Crystal & Space group & Case & Theory & Remark & Result & lab value \\
\hline
cubic NZr & - & - & DFT (LDA) & - & mean density of states in a window of roughly ±0.2 eV centred on E_F 0.322 states/eV per atom; mean magnitude of the group velocity on the Fermi surface 10.45 10⁵ m/s; shear modulus (VRH average) 166.9 GPa; modulus of elasticity (Hill average) 418.9 GPa; c11 622.4 GPa; c12 115.3 GPa & shear modulus 153 GPa (rock salt, average shear modulus), Young's modulus 510 GPa (fcc), C11 471 GPa (295 K, neutron scattering), C12 88 GPa (295 K, neutron scattering) \\
Pb2Si & Imm2, No. 44 & -1.5% uniaxial strain along [100] & DFT (r2SCAN) & - & mean density of states in a window of roughly ±0.2 eV centred on E_F 0.170 states/eV per atom; E(ε) − E(0) 1.081 meV/atom; uniaxial stress (tension positive) -0.559 GPa & - \\
AuSi3Sr & I4mm, No. 107 & - & DFT (PBEsol) & - & mean density of states in a window of roughly ±0.2 eV centred on E_F 0.250 states/eV per atom & - \\
BiLiPtRh & F-43m, No. 216 & - & r2SCAN+rVV10 & - & mean density of states in a window of roughly ±0.2 eV centred on E_F 0.875 states/eV per atom; mean magnitude of the group velocity on the Fermi surface 2.993 10⁵ m/s & - \\
Ga2Sr & P6/mmm, No. 191 & +1.6% uniaxial strain along [1-100] & DFT (LDA) & - & mean density of states in a window of roughly ±0.2 eV centred on E_F 0.447 states/eV per atom; mean magnitude of the group velocity on the Fermi surface 5.401 10⁵ m/s; E(ε) − E(0) 2.360 meV/atom; uniaxial stress (tension positive) 1.968 GPa & - \\
AlFe3GeMo3 & Pm, No. 6 & +2.4% biaxial strain in the (010) plane & SCAN & - & mean density of states in a window of roughly ±0.2 eV centred on E_F 0.515 states/eV per atom; spin polarization near the Fermi level -6.25 %; largest single-site spin moment (m_max) 2.620 Bohr magnetons & - \\
Li2PdIn & F-43m & - & DFT (PBE) & - & mean density of states in a window of roughly ±0.2 eV centred on E_F 0.378 states/eV per atom; mean magnitude of the group velocity on the Fermi surface 8.754 10⁵ m/s & - \\
ordered W0.75Mo0.25 & P2/m, No. 10 & +4.5% shear strain between [001] and [010] & DFT (PBEsol) & doubtful: the differences between the cells may be largely numerical noise or rounding & mean density of states in a window of roughly ±0.2 eV centred on E_F 0.477 states/eV per atom; mean magnitude of the group velocity on the Fermi surface 7.439 10⁵ m/s & - \\